Calculated properties

Q: What does DFT (PBEsol) give for tetragonal Bi₂BrSe₄Tm [P4/mmm]?
A: The volumetric mass density is 7.203 g cm⁻³, the avg. NN distance rNN is 2.951 Å, the lattice constant a is 4.786 Å, the unit-cell parameter c is 9.891 Å and the Se-site bond length averaged over the 4 nearest neighbours is 2.877 Å.

Q: What does DFT (PBEsol) give for tetragonal Cd₂Te₅Zn₃ [I4̄m2] (+1.2% shear strain between [100] and [001])?
A: The strain energy Es is 0.348 meV per atom and the tangential stress is 0.306 GPa.

Task: estimate the r2SCAN+SOC result for Sr2Ag3AuAl6 [P-6m2].
Answer: DOS near EF (about ±0.4 eV) 0.274 states/eV per atom

Q: What does DFT (r2SCAN) give for C11b PdTi₂?
A: The lattice constant a is 3.103 Å, the unit-cell parameter c is 9.926 Å, the volumetric mass density is 7.025 g cm⁻³ and the avg. NN distance rNN is 2.732 Å.
Experimentally, it has a = 3.095 Å (MoSi2 type).

Q: What does hybrid DFT (HSE06) give for Rb2CdF2I2 [I4/mmm] (remark: without LO-TO splitting)?
A: The ω_max(Γ) is 195 cm⁻¹.

Q: What does DFT (PBEsol) give for monoclinic LaO₄Sr [Cm] (+1.5% biaxial strain in the (100) plane) (remark: without LO-TO splitting)?
A: The ω_max(Γ) is 1019 cm⁻¹.

Q: What does r2SCAN+rVV10 give for trigonal Hf₆N₂O [P3̄1m] (at 5 GPa)?
A: The volume per atom is 15 Å^3/atom.

Task: estimate the PET-MAD-S 1.6+D3(BJ) (machine-learned potential) result for rhombohedral AlIn₂N₇Sc₄ [R3m].
Answer: K0 213 GPa

Task: estimate the DFT (PBEsol) result for trigonal GeIKO₆ [P312].
Answer: static dielectric constant κ 8

Task: estimate the r2SCAN+D3(BJ)-ATM result for monoclinic Cu₂Te₄VY [P2/m].
Answer: enthalpy of formation -0.7 eV atom⁻¹

Q: What does r2SCAN+rVV10 give for tetragonal FTl [P4/nmm] (at 2 GPa)?
A: The lattice constant a is 3.578 Å, the unit-cell parameter c is 5.957 Å, the volumetric mass density is 9.727 g cm⁻³, the avg. NN distance rNN is 2.414 Å, the shortest F–X distance (X in the first shell) is 2.414 Å and the maximum first-shell F–neighbour separation r_max is 2.655 Å.
In experiments on FTl (P4/nmm) at ambient pressure, a = 3.783, c = 6.123 Å (diffraction). In experiments on FTl (α) at ambient pressure, the density is 8.36 g/cm³.

Task: estimate the TM result for L12 Rh₃Ta.
Answer: volume per atom 14 Å^3/atom
As measured, it has a volume of 14.38 Å³/atom (diffraction).

Q: What does hybrid DFT (HSE06) give for tetragonal Al₂CaSi₂ [P4/nmm]?
A: The calculated energy band gap is 0.0 eV.
In the lab, Al2CaSi2 (Al2CaSi2 type, P-3m1) shows a band gap of 0 eV (a metal, no gap).

Task: estimate the hybrid DFT (HSE06) result for trigonal Al₃Co₂ [P3̄m1].
Answer: DOS near EF (about ±0.2 eV) 0.557 states/eV per atom, Hill shear modulus 83.86 GPa, polycrystalline Young's modulus (Hill) 213.3 GPa, elastic tensor component C11 267.5 GPa, elastic tensor component C12 109.4 GPa and elastic tensor component C13 84.73 GPa

Task: estimate the DFT (r2SCAN) result for orthorhombic Cu₂GeHgS₂Te₂ [Fmm2] (+0.8% biaxial strain in the (010) plane).
Answer: DOS near EF (about ±0.2 eV) 0.087 states/eV per atom, strain energy Es 1.061 meV per atom and average in-plane stress (tensile positive) 0.859 GPa

Task: estimate the WC result for monoclinic Cd₂NaSScSe₃ [Cm] (remark: doubtful: it includes the strain energy of another functional's geometry).
Answer: enthalpy of formation -1.0 eV atom⁻¹

Q: What does DFT (r2SCAN) give for sinoite (N₂OSi₂) (+3% biaxial strain in the (001) plane)?
A: The volume per atom is 12 Å^3/atom.
In experiments on unstrained N2OSi2 (Cmc21), the volume is 11.82 Å³/atom (diffraction).

Q: What does WC give for La3LuO6 [P3m1] (+3.6% uniaxial strain along [0001])?
A: The calculated energy band gap is 3.7 eV.

Task: estimate the DFT (r2SCAN) result for PbSiO4 [C2221].
Answer: Hill shear modulus 12.74 GPa, polycrystalline Young's modulus (Hill) 31.15 GPa, highest Gamma-point phonon wavenumber of the calculated cell 1001 cm⁻¹, Voigt-Reuss-Hill Poisson ratio ν_VRH 0.223, longitudinal sound velocity vl (polycrystalline) 2.525 km/s and transverse elastic wave velocity in the polycrystal 1.507 km/s

Q: What does DFT-LDA give for tetragonal In₂S₂Te [I4₁md]?
A: The enthalpy of formation is -0.5 eV atom⁻¹.

Q: What does DFT (r2SCAN) give for tetragonal BiO₂SSc [P4mm]?
A: The enthalpy of formation is -2.2 eV atom⁻¹.

Task: estimate the DFT (PBEsol) result for zinc-blende MgTe.
Answer: K0 37 GPa

Q: What does PET-OMAD-S (machine-learned potential) give for monoclinic BrCl₃NaRbTl₂ [Pm]?
A: The enthalpy of formation is -1.4 eV atom⁻¹.

Q: What does hybrid DFT (HSE06) give for beta-GaN (+0.75% uniaxial strain along [111])?
A: The calculated direct gap Eg,dir is 2.946 eV.
When unstrained GaN (β, F-43m) is measured, the band gap is 3.23 eV (300 K, direct).